| Crystal | Space group | Method | Result | measured |
|---|---|---|---|---|
| Na<sub>2</sub>Ga<sub>2</sub>GeS<sub>6</sub> | Fdd2 | DD-r²SCANH with spin-orbit coupling | lowest direct band-to-band transition energy minus band gap in DD-r2SCANH 0.00 eV | - |
| mercury beryllium telluride HgBeTe2 | I-42d | r²SCAN | r2SCAN electronic dielectric constant 9.45 | - |
| CuNi7Ta16O48 | P-1 | r²SCAN+U | bulk modulus K 209 GPa | - |
| BaCu<sub>2</sub>Se<sub>2</sub> | Pnma | r²SCAN+rVV10 | calculated minimum direct energy gap 1.01 eV | optical gap 1.8 eV (roughly, at room temperature, by optical transmission and diffuse reflectance, on a polycrystal) |